Calculated properties

Be2Ti3N4 [R-3m] by DFT (PBE) => volume per atom 8.7 Å3/atom
Zn4B6O13 [I-43m] by hybrid DFT (HSE06) => calculated Eg 5.52 eV [lab value: band gap = 5.82 eV (powder, absorption spectroscopy)]